Computed values

rSCAN run on GaAl2BN4 [Pm] finished: theoretical lowest direct bandgap = 4.139 eV
HSE06@PBE run on KBr2Cl [P4/mmm] finished: theoretical lowest direct bandgap = 2.805 eV
GGA-PBEsol run on rock-salt SrS [Fm-3m] finished: theoretical lowest direct bandgap = 2.772 eV [observed: smallest direct gap 4.83 eV (NaCl structure, 2 K, at X)]
MS2 run on Mo2S3Se, two-dimensional structure finished: theoretical lowest direct bandgap = 1.726 eV
GGA-PBEsol run on GaBN2 [P-4m2] finished: theoretical lowest direct bandgap = 3.485 eV
PBE0@PBE run on CaMg2PBi [P3m1], (11-20) in-plane biaxial strain of +1.2% finished: theoretical lowest direct bandgap = 1.753 eV
PBE0@PBE run on ZnHgS2 [R3m] finished: theoretical lowest direct bandgap = 2.010 eV
HSE run on YScGaN3 [Cmmm] finished: theoretical lowest direct bandgap = 1.642 eV
DFT-LDA run on ScTeCl, two-dimensional structure, +3.6% in-plane uniaxial strain perpendicular to the shortest lattice vector finished: theoretical lowest direct bandgap = 2.166 eV
RPBE run on argutite (GeO2) finished: theoretical lowest direct bandgap = 0.975 eV [observed: band gap 4.6 eV (rutile)]
PBE0@PBE run on Ta2O5 [Pmm2], (001) in-plane biaxial strain of +1% finished: theoretical lowest direct bandgap = 4.993 eV [observed: unstrained Ta2O5 (Amm2): band gap 4.0 eV (powder, diffuse reflectance)]
GLLB-SC run on Sc2O3 [R3m], ε_[1-100] = +1%, uniaxial finished: theoretical lowest direct bandgap = 6.431 eV [observed: unstrained Sc2O3 (cubic, Ia-3): band gap 6.0 eV]
HSE06@PBE run on GaAlNP [Pmc21], (001) in-plane biaxial strain of +1.5% finished: theoretical lowest direct bandgap = 1.077 eV
HSE run on Cs2Ag2TiS4 [P42/mcm] finished: theoretical lowest direct bandgap = 2.903 eV
GGA-PBE run on SnSi3O8 [Fmm2] finished: theoretical lowest direct bandgap = 3.586 eV
PBEsol0 run on cubic perovskite PbTiO3 finished: theoretical lowest direct bandgap = 3.435 eV
WC run on spinel CdY2Se4 finished: theoretical lowest direct bandgap = 0.537 eV
GGA-PBE run on Ga2TeSe, two-dimensional structure, +1% equibiaxial in-plane strain finished: theoretical lowest direct bandgap = 1.255 eV
GGA-PBE run on In2Si2O7 [C2/m], at 5 GPa finished: theoretical lowest direct bandgap = 2.937 eV
GGA-PBE run on CdZn2S3 [Imm2], (100) in-plane biaxial strain of +1% finished: theoretical lowest direct bandgap = 1.443 eV
GGA-PBEsol run on Ba2TiZrO6 [P4/mmm], P = 12 GPa finished: theoretical lowest direct bandgap = 2.049 eV
GW (G₀W₀@PBE) run on WMoSe2Te2 [P3m1], (0001) in-plane biaxial strain of +1% finished: theoretical lowest direct bandgap = 1.452 eV
rev-vdW-DF2 run on SnGe2N4 [R3m], +1.6% biaxial strain in the (0001) plane finished: theoretical lowest direct bandgap = 0.539 eV
r²SCAN run on antifluorite Mg2Sn [Fm-3m] finished: theoretical lowest direct bandgap = 2.018 eV [observed: smallest direct gap 1.2 eV]